{"formula": "LiGdF4", "sg": "I41/a", "xc": "GGA-PBEsol", "lattice constant a [Å]": 5.211, "lattice constant c [Å]": 10.886}
{"formula": "cryolite-type F₆K₃Y", "sg": "P2₁/c, no. 14", "lab value": "a = 6.338, b = 6.543 Å (single crystal, single-crystal X-ray diffraction, on the paper's own axes)", "xc": "vdW-DF3-opt2", "lattice constant a [Å]": 6.273, "lattice constant b [Å]": 6.566, "lattice constant c [Å]": 10.782, "cell angle β [degrees]": 124.10}
{"formula": "Heusler AlNi₂Ta", "lab value": "a = 5.96 Å", "xc": "LDA", "lattice constant a [Å]": 5.866}
{"formula": "rock-salt BaS", "sg": "Fm3̄m, no. 225", "lab value": "a = 6.388 Å (NaCl type, 294 K)", "xc": "revTPSS", "lattice constant a [Å]": 6.417}
{"formula": "NbAu2", "sg": "P6/mmm", "lab value": "a = 4.61, c = 2.72 Å (diffraction)", "xc": "OFR2", "lattice constant a [Å]": 4.636, "lattice constant c [Å]": 2.733}
{"formula": "α-IrV", "lab value": "a = 5.791, b = 6.756, c = 2.796 Å (diffraction, on the paper's own axes)", "xc": "RPBE", "lattice constant a [Å]": 5.846, "lattice constant b [Å]": 6.791, "lattice constant c [Å]": 2.829}
{"formula": "Ga₃Ge₂Nd₃O₁₀S₃", "sg": "P6̄2c, no. 190", "lab value": "a = 10.016, c = 7.337 Å (hexagonal, single crystal)", "xc": "MS2", "lattice constant a [Å]": 10.053, "lattice constant c [Å]": 7.330}
{"formula": "Ge₃Ta₅", "sg": "I4/mcm, no. 140", "lab value": "a = 6.6, c = 12.01 Å (α, tetragonal)", "xc": "revPBE", "lattice constant a [Å]": 6.690, "lattice constant c [Å]": 12.153}
{"formula": "C₂K₂MgO₆", "sg": "R3̄m, no. 166", "lab value": "a = 5.154, c = 17.288 Å (single crystal, synchrotron single-crystal XRD)", "xc": "PBE+D3", "lattice constant a [Å]": 5.176, "lattice constant c [Å]": 17.307}
{"formula": "orthorhombic BaI₂", "lab value": "a = 8.922, b = 5.304, c = 10.695 Å (diffraction, on the paper's own axes)", "xc": "r2SCANh", "lattice constant a [Å]": 8.963, "lattice constant b [Å]": 5.361, "lattice constant c [Å]": 10.770}
{"formula": "Fe₂GaMn", "sg": "Fm3̄m, no. 225", "xc": "LDA", "lattice constant a [Å]": 5.548}
{"formula": "Fe₄O₅", "sg": "Cmcm, no. 63", "lab value": "a = 2.891, b = 9.802, c = 12.58 Å (orthorhombic, N=3 member, X-ray diffraction, on the paper's own axes)", "xc": "r2SCAN0", "lattice constant a [Å]": 2.858, "lattice constant b [Å]": 9.851, "lattice constant c [Å]": 12.514}
{"formula": "Al₃O₁₂Sc₂Y₃", "sg": "Ia3̄d, no. 230", "lab value": "a = 12.271 Å (garnet)", "xc": "rev-vdW-DF2", "lattice constant a [Å]": 12.355}
{"formula": "Ni₃Sn₄", "sg": "C2/m, no. 12", "lab value": "a = 12.214, b = 4.06, c = 5.219 Å (diffraction, on the paper's own axes)", "xc": "BLYP", "lattice constant a [Å]": 12.667, "lattice constant b [Å]": 4.156, "lattice constant c [Å]": 5.396, "cell angle β [degrees]": 103.73}
{"formula": "monoclinic Ni₃Ta", "lab value": "a = 4.532, b = 5.125, c = 8.632 Å (quoted cell, on the paper's own axes)", "xc": "PBE+D3", "lattice constant a [Å]": 4.500, "lattice constant b [Å]": 5.074, "lattice constant c [Å]": 8.562, "cell angle β [degrees]": 100.85}
{"formula": "B2 CoTi", "sg": "Pm3̄m, no. 221", "lab value": "a = 2.986 Å (powder, X-ray diffraction)", "xc": "r²SCAN", "lattice constant a [Å]": 2.994}